compound & space group & case & functional & remark & result & measured \\
\hline
ordered Ba$_{0.5}$Sr$_{0.5}$HfO$_{3}$ & P4/mmm, No. 123 & - & DFT-r2SCAN & doubtful & hole conductivity effective mass (directional harmonic mean) 1.258 m_0 & - \\
Pt2Cu3Al5 & P4/mmm & - & PET-OMat-S (machine-learned potential) & - & G$_{VRH}$ 28.15 GPa; Young's modulus E in the Hill approximation 79.01 GPa; C11 137.6 GPa; C12 131.8 GPa; C13 125.8 GPa; C33 211.5 GPa & - \\
Cr$_{3}$C$_{2}$N & P$\bar{6}$2m, No. 189 & +1.6% biaxial strain in the (0001) plane & DFT-PBE & doubtful & unit-cell parameter a 4.753 Å; cell parameter along the c axis 2.578 Å; volumetric mass density 6.386 g/cm^3; mean distance to the closest neighbouring atom 2.039 Å; minimum first-shell distance around Cr 2.035 Å; longest Cr bond length in the first coordination shell 2.047 Å & - \\
Pd$_{4}$LaSrAs$_{4}$ & C2/m, No. 12 & - & r2SCAN+rVV10 & - & N(E) within ~0.2 eV of E$_{F}$ 0.361 states/eV per atom & - \\
SnTiBa$_{2}$O$_{6}$ & P4/mmm, No. 123 & at 10 GPa & DFT-PBE & - & calculated minimum vertical band gap 2.197 eV & - \\
HfSnSe2Te2 & - & sheet, -3% biaxial strain in its plane & DFT-PBE & - & N(E) within ~0.2 eV of E$_{F}$ 0.251 states/eV per atom; avg. in-plane σ$_{2D}$ (tension > 0) -2.163 N/m & - \\
AlCoRu & I4mm, No. 107 & - & DFT (LDA) & - & net magnetic moment μ 0.60 μB/atom & - \\
cubic barium titanate & - & - & DFT-PBE & - & unit-cell parameter a 4.021 Å; volumetric mass density 5.954 g/cm^3; mean distance to the closest neighbouring atom 2.177 Å; minimum first-shell distance around Ti 2.011 Å; longest Ti bond length in the first coordination shell 2.011 Å & a = 3.996 Å (cubic perovskite), density 6.017 g/cm³ (cubic, above 393 K) \\
ordered PbHf$_{0.5}$Ti$_{0.5}$O$_{3}$ & I4/m, No. 87 & - & DFT-PBEsol & - & volume 12.8 Å³/atom & - \\
MnNbSi2 & P21 & - & DFT-PBEsol & - & net magnetic moment μ 0.26 μB/atom & - \\
ordered In$_{0.5}$Ga$_{0.5}$Se$_{0.25}$Te$_{0.75}$ & Fmm2, No. 42 & +2.4% biaxial strain in the (001) plane, other dimensions held & DFT-PBEsol & - & energy relative to the unstrained structure 6.685 meV per atom; half-trace of the in-plane stress tensor (compression negative) 1.680 GPa & - \\
SnSSe & P2/m, No. 10 & +1% uniaxial strain along [001] & PBE+D3(BJ) & - & volume 24.2 Å³/atom & - \\
Co$_{6}$Ta$_{7}$ & R$\bar{3}$m, No. 166 & +0.75% shear strain between [0001] and [11-20] & DFT-PBEsol & - & N(E) within ~0.4 eV of E$_{F}$ 1.021 states/eV per atom; energy relative to the unstrained structure 0.213 meV per atom; stress in shear 0.659 GPa & - \\
strontium nickel molybdate & I4/m, No. 87 & +3% uniaxial strain along [100], other dimensions held & PET-OMat-S (machine-learned potential) & - & energy relative to the unstrained structure 7.346 meV per atom; uniaxial stress σ (positive in tension) 6.047 GPa & - \\
strontium lanthanum gallate & I4mm, No. 107 & -1.5% biaxial strain in the (110) plane & vdW-DF-cx & - & energy relative to the unstrained structure 5.738 meV per atom; half-trace of the in-plane stress tensor (compression negative) -4.665 GPa & - \\
germanium selenide & - & freestanding sheet, +1.5% biaxial strain in its plane & DFT (LDA) & - & E$_{vac}$ − E$_{VBM}$ 4.67 eV & - \\
La$_{4}$B$_{2}$N$_{5}$ & C2/m, No. 12 & -0.8% uniaxial strain along [100] & CHGNet 0.3.0 (machine-learned potential) & - & energy relative to the unstrained structure 0.207 meV per atom; uniaxial stress σ (positive in tension) -0.546 GPa & - \\
NiCoRu & P3m1, No. 156 & +2% biaxial strain in the (0001) plane & DFT-PBE & - & net magnetic moment μ 0.60 μB/atom & - \\
yttrium fluoride & Fm$\bar{3}$m, No. 225 & - & DFT-PBEsol & - & volume 10.4 Å³/atom & YF3 (Pnma): volume 11.95 Å³/atom (diffraction) \\
PtCo$_{3}$Si$_{4}$ & R3, No. 146 & - & DFT-r2SCAN & - & volume 11.5 Å³/atom & - \\
In2GaAlO6 & Cm & - & DFT-PBEsol & - & hole conductivity effective mass (directional harmonic mean) 2.574 m_0 & - \\
t-hafnium oxide & - & - & rev-vdW-DF2 & - & CBM effective mass 0.78 m_0 & - \\
Al$_{3}$YC$_{3}$ & P6$_{3}$/mmc, No. 194 & - & DFT-r2SCAN & - & formation energy from the elements -0.50 eV per atom & - \\
SnAu$_{2}$Tl$_{2}$S$_{4}$ & Ibam, No. 72 & - & DFT-PBEsol & - & volumetric mass density 7.861 g/cm^3; mean distance to the closest neighbouring atom 2.530 Å; unit-cell parameter a 6.115 Å; lattice parameter b 11.38 Å; cell parameter along the c axis 12.75 Å; average Au-site bond length (6 nearest neighbors) 2.989 Å & - \\